Simulation summary

| Crystal | Symmetry | System | Method | Remark | Result | measured |
|---|---|---|---|---|---|---|
| In7P2As5 | No. 160 | - | GFN1-xTB (tight binding) | - | elastic tensor component C44 13.57 GPa; Poisson's ratio (Voigt–Reuss–Hill average) 0.369; estimated Vickers hardness (empirical correlation) 2.449 GPa; isotropic aggregate VP 3.830 km s⁻¹; polycrystalline shear wave velocity 1.744 km s⁻¹; Debye temperature from elastic constants 193.7 K | - |
| TaIrO4 | No. 14 | - | r²SCAN+D3(BJ)-ATM | doubtful | hole effective mass mh* harmonically averaged over directions 1.180 mₑ | - |
| W3MoS7Te | - | freestanding sheet, +1.2% equibiaxial in-plane strain | GFN1-xTB (tight binding) | - | effective mass of electrons 0.50 mₑ | - |
| HfTiNiSi2 | No. 119 | - | SevenNet-l3i5 (machine-learned potential) | - | formation enthalpy -0.68 eV atom⁻¹ | - |
| zirconium disulfide (ZrS2) | No. 137 | - | r2SCAN | - | computed VBM–CBM gap 1.14 eV | ZrS2 (C6, P-3m1): band gap = 1.68 eV (indirect) |
| Sr3CrFeO6 | No. 167 | - | PBE+U | - | net magnetization 0.18 μB per atom | - |
| wurtzite GaAs | P63mc | - | r2SCAN | - | computed Eg (direct) 0.942 eV | GaAs (zincblende, F-43m): band gap = 1.43 eV |
| Li2VBiO6 | R3 | - | AM05 | - | computed VBM–CBM gap 0.93 eV | - |
| TiGeO4 | No. 65 | ε_biax = -0.5% in the (010) plane | rigid-ion Morse (force field) | - | strain energy Es 0.955 meV atom⁻¹; average in-plane normal stress (+ tensile, − compressive) -3.112 GPa | - |
| MgZn5O6 | No. 8 | under uniaxial strain of +3.6% in the [001] direction | HSE06@PBE | - | computed Eg (direct) 2.723 eV | - |
| Mg10TlAl | No. 5 | - | PBE+D3(BJ) | - | density of states within about 0.4 eV of the Fermi energy 0.352 states/eV per atom | - |
| wurtzite mercury telluride | - | - | PET-OMAD-S (machine-learned potential) | - | elastic tensor component C44 8.95 GPa; Poisson's ratio (Voigt–Reuss–Hill average) 0.378; isotropic aggregate VP 2.550 km s⁻¹; polycrystalline shear wave velocity 1.128 km s⁻¹; Debye temperature from elastic constants 116.3 K | HgTe (F-43m): Poisson's ratio = 0.344 (isotropic average of measured elastic constants), longitudinal speed of sound = 2.76 km/s (298 K); HgTe (sphalerite, F-43m): Debye temperature = 142 K (0 K) |
| Si2N2O | Cmc21 | - | r2SCAN | doubtful: it includes the strain energy of another functional's geometry | formation enthalpy -1.76 eV atom⁻¹ | formation enthalpy = -887.5 kJ/mol (sinoite, 298.15 K) |
| Zn2PbSn | No. 6 | ε_biax = -1% in the (001) plane | LAK | - | density of states within about 0.2 eV of the Fermi energy 0.370 states/eV per atom; ⟨vF⟩ 11.77 10⁵ m/s | - |
| bcc iron | - | ε_biax = +3% in the (001) plane | MEAM (force field) | - | V/N 12.1 Å³ per atom | unstrained Fe (Im-3m): volume = 11.73 Å³/atom (diffraction) |
| monoclinic indium monoselenide | - | under uniaxial strain of +2.25% in the [010] direction | PBE+D3(BJ) | - | maximum first-shell Se–neighbour separation r_max 2.741 Å; average transverse strain -0.919 % | - |
| LaAl3C3 | No. 194 | - | SevenNet-0 (machine-learned potential) | - | V/N 13.4 Å³ per atom | - |
| willemite-II silicon nitride | - | ε_biax = -1.5% in the (110) plane | PBEsol | - | V/N 9.4 Å³ per atom | unstrained Si3N4 (P63/m): volume = 10.39 Å³/atom (150 K, diffraction) |
| orthorhombic silicon diselenide | - | - | PET-OMat-S (machine-learned potential) | doubtful: it includes the strain energy of another functional's geometry | formation enthalpy -0.42 eV atom⁻¹ | formation enthalpy = -180 kJ/mol (298 K, thermochemical tables) |
| GeSi2N4 | No. 11 | ε_biax = -3% in the (001) plane | GFN1-xTB (tight binding) | - | computed VBM–CBM gap 3.82 eV | - |
| h-boron nitride | No. 194 | - | GW (G0W0@PBE) | - | computed VBM–CBM gap 5.20 eV | band gap = 6.0 eV (hexagonal) |
| TiSi2 | Fm-3m | - | PBE | - | net magnetization 0.13 μB per atom | - |
| La7Ni3 | P63mc | -1% biaxial strain in the (10-10) plane | r2SCAN | - | density of states within about 0.4 eV of the Fermi energy 1.017 states/eV per atom | - |
| Pb2CrMoTe6 | - | freestanding sheet | PBE | - | net magnetization 0.30 μB per atom | - |
| NbMoN2 | P-3m1 | +2.4% biaxial strain in the (10-10) plane, other dimensions held | PBE | - | density of states within about 0.2 eV of the Fermi energy 0.447 states/eV per atom; ⟨vF⟩ 5.411 10⁵ m/s; strain energy Es 29.47 meV atom⁻¹; average in-plane normal stress (+ tensile, − compressive) 17.64 GPa | - |
| GaB4N5 | No. 160 | +2% equibiaxial strain in (10-10), other strain components zero | r2SCAN | doubtful | effective mass of electrons 0.50 mₑ | - |
| ordered Sn0.5Si0.5C | No. 186 | -1.5% [0001] uniaxial strain, lateral dimensions fixed | WC | doubtful: it includes the strain energy of another functional's geometry | strain energy Es 3.352 meV atom⁻¹ | - |
| In3GaAl2Sb6 | P3m1 | - | SCAN | doubtful: it includes the strain energy of another functional's geometry | formation enthalpy -0.17 eV atom⁻¹ | - |
| silver chromium disulfide (AgCrS2) | No. 160 | under uniaxial strain of +0.75% in the [1-100] direction | PBE | - | net magnetization 0.75 μB per atom | - |
| ZrMoN2 | No. 166 | - | optB88-vdW | - | V/N 11.1 Å³ per atom | - |
| TiW2Ta2 | Cm | - | PBE | - | minimum first-shell coordination distance d_min of W 2.753 Å; maximum first-shell W–neighbour separation r_max 3.322 Å | - |
| Mn3FePt12 | No. 123 | - | PET-OMat-S (machine-learned potential) | - | formation enthalpy -0.33 eV atom⁻¹ | - |